{"compound": "Ba1 S3 Si1", "space_group": "P21/c, no. 14", "method": "the learned potential PET-MAD, at its own relaxed structure and not DFT's", "volume V after geometry optimisation with a machine-learned force field [A^3/atom]": 27.10, "MLIP formation energy (MLIP-relaxed structures) [eV/atom]": -1.563, "MLIP energy above competing phases (MLIP-relaxed structures) [meV per atom]": 15}
{"compound": "Ge1 N4 Zr2", "space_group": "Pnma, no. 62", "method": "the learned potential PET-MAD, at its own relaxed structure and not DFT's", "volume V after geometry optimisation with a machine-learned force field [A^3/atom]": 11.40, "MLIP formation energy (MLIP-relaxed structures) [eV/atom]": -1.169, "MLIP energy above competing phases (MLIP-relaxed structures) [meV per atom]": 99}
{"compound": "Ge2 W3", "space_group": "P21/m, no. 11", "method": "the learned potential PET-MAD, at its own relaxed structure and not DFT's", "volume V after geometry optimisation with a machine-learned force field [A^3/atom]": 18.77, "MLIP formation energy (MLIP-relaxed structures) [eV/atom]": 0.095, "MLIP energy above competing phases (MLIP-relaxed structures) [meV per atom]": 95}
{"compound": "Cd6 K1", "space_group": "I4/mcm, no. 140", "method": "the learned potential PET-MAD, at its own relaxed structure and not DFT's", "volume V after geometry optimisation with a machine-learned force field [A^3/atom]": 25.72, "MLIP formation energy (MLIP-relaxed structures) [eV/atom]": -0.110, "MLIP energy above competing phases (MLIP-relaxed structures) [meV per atom]": 7}
{"compound": "B1 Ir1 Sc1", "space_group": "Pnma, no. 62", "method": "the learned potential PET-MAD, at its own relaxed structure and not DFT's", "volume V after geometry optimisation with a machine-learned force field [A^3/atom]": 13.26, "MLIP formation energy (MLIP-relaxed structures) [eV/atom]": -0.873, "MLIP energy above competing phases (MLIP-relaxed structures) [meV per atom]": 99}
{"compound": "Ga2 In1", "space_group": "R-3m, no. 166", "method": "the learned potential PET-MAD, at its own relaxed structure and not DFT's", "volume V after geometry optimisation with a machine-learned force field [A^3/atom]": 22.01, "MLIP formation energy (MLIP-relaxed structures) [eV/atom]": 0.063, "MLIP energy above competing phases (MLIP-relaxed structures) [meV per atom]": 63}
{"compound": "Cu3 In1 O6", "space_group": "R-3, no. 148", "method": "the learned potential PET-MAD, at its own relaxed structure and not DFT's", "volume V after geometry optimisation with a machine-learned force field [A^3/atom]": 12.29, "MLIP formation energy (MLIP-relaxed structures) [eV/atom]": -0.731, "MLIP energy above competing phases (MLIP-relaxed structures) [meV per atom]": 214}
{"compound": "La1 Mg1 O4 Y1", "space_group": "C2/m, no. 12", "method": "the learned potential PET-MAD, at its own relaxed structure and not DFT's", "volume V after geometry optimisation with a machine-learned force field [A^3/atom]": 14.82, "MLIP formation energy (MLIP-relaxed structures) [eV/atom]": -3.397, "MLIP energy above competing phases (MLIP-relaxed structures) [meV per atom]": 164}
{"compound": "F1 Rh1 Se3 Sr2", "space_group": "P-3, no. 147", "method": "the learned potential PET-MAD, at its own relaxed structure and not DFT's", "volume V after geometry optimisation with a machine-learned force field [A^3/atom]": 23.70, "MLIP formation energy (MLIP-relaxed structures) [eV/atom]": -1.879, "MLIP energy above competing phases (MLIP-relaxed structures) [meV per atom]": 245}
{"compound": "Al1 B1 Hf1 O5", "space_group": "P-1, no. 2", "method": "the learned potential PET-MAD, at its own relaxed structure and not DFT's", "volume V after geometry optimisation with a machine-learned force field [A^3/atom]": 9.67, "MLIP formation energy (MLIP-relaxed structures) [eV/atom]": -3.223, "MLIP energy above competing phases (MLIP-relaxed structures) [meV per atom]": 62}
{"compound": "Ta2Ga5Ge4", "space_group": "Pmma", "method": "the learned potential PET-MAD, at its own relaxed structure and not DFT's", "volume V after geometry optimisation with a machine-learned force field [A^3/atom]": 18.74, "MLIP formation energy (MLIP-relaxed structures) [eV/atom]": -0.038, "MLIP energy above competing phases (MLIP-relaxed structures) [meV per atom]": 135}
{"compound": "Zr2TaC2", "space_group": "R-3m", "method": "the learned potential PET-MAD, at its own relaxed structure and not DFT's", "volume V after geometry optimisation with a machine-learned force field [A^3/atom]": 14.83, "MLIP formation energy (MLIP-relaxed structures) [eV/atom]": -0.731, "MLIP energy above competing phases (MLIP-relaxed structures) [meV per atom]": 140}
{"compound": "BaAuInO4", "space_group": "P41", "method": "the learned potential PET-MAD, at its own relaxed structure and not DFT's", "volume V after geometry optimisation with a machine-learned force field [A^3/atom]": 16.70, "MLIP formation energy (MLIP-relaxed structures) [eV/atom]": -1.612, "MLIP energy above competing phases (MLIP-relaxed structures) [meV per atom]": 88}
{"compound": "W2N3", "space_group": "P63/mmc", "method": "the learned potential PET-MAD, at its own relaxed structure and not DFT's", "volume V after geometry optimisation with a machine-learned force field [A^3/atom]": 11.86, "MLIP formation energy (MLIP-relaxed structures) [eV/atom]": -0.186, "MLIP energy above competing phases (MLIP-relaxed structures) [meV per atom]": 303}
{"compound": "Cu1 O5 Zr2", "space_group": "Cc, no. 9", "method": "the learned potential PET-MAD, at its own relaxed structure and not DFT's", "volume V after geometry optimisation with a machine-learned force field [A^3/atom]": 13.64, "MLIP formation energy (MLIP-relaxed structures) [eV/atom]": -2.816, "MLIP energy above competing phases (MLIP-relaxed structures) [meV per atom]": 180}
{"compound": "Bi2 O6 Ru1", "space_group": "C2/m, no. 12", "method": "the learned potential PET-MAD, at its own relaxed structure and not DFT's", "volume V after geometry optimisation with a machine-learned force field [A^3/atom]": 13.13, "MLIP formation energy (MLIP-relaxed structures) [eV/atom]": -1.151, "MLIP energy above competing phases (MLIP-relaxed structures) [meV per atom]": -4}
{"compound": "Al4 Ge3", "space_group": "R-3m, no. 166", "method": "the learned potential PET-MAD, at its own relaxed structure and not DFT's", "volume V after geometry optimisation with a machine-learned force field [A^3/atom]": 21.82, "MLIP formation energy (MLIP-relaxed structures) [eV/atom]": 0.070, "MLIP energy above competing phases (MLIP-relaxed structures) [meV per atom]": 70}
{"compound": "O6 Si1 Sr2 Ti1", "space_group": "Ima2, no. 46", "method": "the learned potential PET-MAD, at its own relaxed structure and not DFT's", "volume V after geometry optimisation with a machine-learned force field [A^3/atom]": 14.06, "MLIP formation energy (MLIP-relaxed structures) [eV/atom]": -3.284, "MLIP energy above competing phases (MLIP-relaxed structures) [meV per atom]": 96}
{"compound": "La2Rh3C2", "space_group": "P1", "method": "the learned potential PET-MAD, at its own relaxed structure and not DFT's", "volume V after geometry optimisation with a machine-learned force field [A^3/atom]": 16.92, "MLIP formation energy (MLIP-relaxed structures) [eV/atom]": -0.439, "MLIP energy above competing phases (MLIP-relaxed structures) [meV per atom]": 132}
{"compound": "Au1 Si1 Te1", "space_group": "P-3m1, no. 164", "method": "the learned potential PET-MAD, at its own relaxed structure and not DFT's", "volume V after geometry optimisation with a machine-learned force field [A^3/atom]": 23.96, "MLIP formation energy (MLIP-relaxed structures) [eV/atom]": 0.074, "MLIP energy above competing phases (MLIP-relaxed structures) [meV per atom]": 155}
{"compound": "nickel(II) telluride", "space_group": "R3m, no. 160", "method": "the learned potential PET-OMATPES, at its own relaxed structure and not DFT's", "volume V after geometry optimisation with a machine-learned force field [A^3/atom]": 19.11, "MLIP formation energy (MLIP-relaxed structures) [eV/atom]": -0.195, "MLIP energy above competing phases (MLIP-relaxed structures) [meV per atom]": 9, "experimental value": "NiTe (P63/mmc): volume = 18.15 Å³/atom (diffraction), formation enthalpy = -38 kJ/mol (298 K)"}
{"compound": "N3 Ni1 Zr2", "space_group": "R-3m, no. 166", "method": "the learned potential PET-OMATPES, at its own relaxed structure and not DFT's", "volume V after geometry optimisation with a machine-learned force field [A^3/atom]": 13.19, "MLIP formation energy (MLIP-relaxed structures) [eV/atom]": -1.289, "MLIP energy above competing phases (MLIP-relaxed structures) [meV per atom]": 125}
{"compound": "Ni2 Te3 Ti1", "space_group": "P21/m, no. 11", "method": "the learned potential PET-OMATPES, at its own relaxed structure and not DFT's", "volume V after geometry optimisation with a machine-learned force field [A^3/atom]": 23.24, "MLIP formation energy (MLIP-relaxed structures) [eV/atom]": -0.547, "MLIP energy above competing phases (MLIP-relaxed structures) [meV per atom]": -16}
{"compound": "Al2 S4 Te1", "space_group": "C2/m, no. 12", "method": "the learned potential PET-MAD, at its own relaxed structure and not DFT's", "volume V after geometry optimisation with a machine-learned force field [A^3/atom]": 24.56, "MLIP formation energy (MLIP-relaxed structures) [eV/atom]": -0.837, "MLIP energy above competing phases (MLIP-relaxed structures) [meV per atom]": 52}